* LiAgF₂ (lithium silver fluoride) (Pmn2₁): HSEsol theoretical minimum direct band gap 3.410 eV
* Bi₂Sb₂STeSe₄ (Pm), isolated sheet, number of layers: 2: HSE06@PBE theoretical minimum direct band gap 0.713 eV
* GeO₂, thin (0001)-oriented layer, thickness ≈ 10 Å, S substituted for the outermost O: LDA theoretical minimum direct band gap 1.773 eV
* HgS (mercury sulfide) (P6₃mc), (10-10) facet, 11.0-Å-thick slab: HSE theoretical minimum direct band gap 1.174 eV [expt.: bulk HgS (P3121): band gap 2.1 eV (red form)]
* CdCl₂ (cadmium chloride) (R-3m), isolated sheet, number of layers: 4: r²SCAN theoretical minimum direct band gap 4.245 eV [expt.: bulk CdCl2 (R-3m): band gap 6.4 eV (single crystal, near-normal-incidence reflectance)]
* CdI2-type HfS₂, isolated sheet, number of layers: 2: MS2 theoretical minimum direct band gap 2.232 eV
* high-temperature clinoenstatite (MgSiO3) (C2/c), (001) surface, 4.9 Å film: PBE+D3 theoretical minimum direct band gap 3.346 eV [expt.: bulk MgSiO3 (enstatite, Pbca): band gap 8.8 eV (300 K, normal-incidence specular reflectance)]
* Zn₂PBr (P3m1), isolated sheet, number of layers: 4: HSE theoretical minimum direct band gap 0.599 eV
* Sr₂TiSnO₆ (strontium titanium tin oxide) (I4/m), (100) facet, 11.2-Å-thick slab: WC theoretical minimum direct band gap 2.675 eV
* InAl2As3 (P3m1), (11-20) surface, 6.2 Å film: GGA-PBEsol theoretical minimum direct band gap 0.502 eV
* ordered W₀.₅Mo₀.₅S₂ (Pmma): PBE0@PBE theoretical minimum direct band gap 2.658 eV [expt.: W0.5Mo0.5S2 (alloy, P63/mmc): smallest direct gap 1.85 eV (photoluminescence)]
* ordered Sc₀.₅Al₀.₅N(11-20) slab (P3m1), 10.0-Å-thick slab: GGA-PBE theoretical minimum direct band gap 2.203 eV
* ordered Ta₀.₅Nb₀.₅As(010) slab (Imm2), 3.4-Å-thick slab: HSE theoretical minimum direct band gap 0.310 eV
* B3 BeS: WC theoretical minimum direct band gap 5.503 eV
* rock salt LiCl (Fm-3m): PBE+D3 theoretical minimum direct band gap 6.496 eV [expt.: band gap 9.4 eV]
* zinc-blende AlP (F-43m), (110) surface, 7.7 Å film: r²SCAN theoretical minimum direct band gap 2.093 eV [expt.: bulk AlP (F-43m): smallest direct gap 3.62 eV (experimental value from Madelung's handbook)]
* WSeTe (Imm2), isolated sheet, number of layers: 2: r2SCAN+rVV10 theoretical minimum direct band gap 1.208 eV
* InP (indium phosphide): HSE06@PBE theoretical minimum direct band gap 1.075 eV [expt.: band gap 1.35 eV (300 K)]
* CaF₂ (calcium fluoride) (Pmc2₁), (010) facet, 16.7-Å-thick slab: r²SCAN theoretical minimum direct band gap 6.471 eV [expt.: bulk CaF2 (fluorite, Fm-3m): smallest direct gap 11.7 eV (single crystal, Γ15-Γ1 interband transition, above exciton peak, reflection spectra)]
* chalcopyrite In₀.₅Ga₀.₅P(110) slab, 4.0-Å-thick slab: HSE06@PBE theoretical minimum direct band gap 2.735 eV [expt.: bulk In0.5Ga0.5P (alloy, F-43m): band gap 1.9 eV (298 K, direct, random alloy (disordered Ga/In))]
* SnSiO4 (I41/amd), (110) surface, 4.6 Å film: GGA-PBEsol theoretical minimum direct band gap 1.704 eV
* InGaSeTe (P3m1), isolated sheet, number of layers: 3: HSE06@PBE theoretical minimum direct band gap 0.926 eV
* BiSbSe₃(100) slab (Pnma), 11.6-Å-thick slab: HSE theoretical minimum direct band gap 1.603 eV
* ordered CdS₀.₅Se₀.₅ (P3m1): GGA-PBEsol theoretical minimum direct band gap 0.660 eV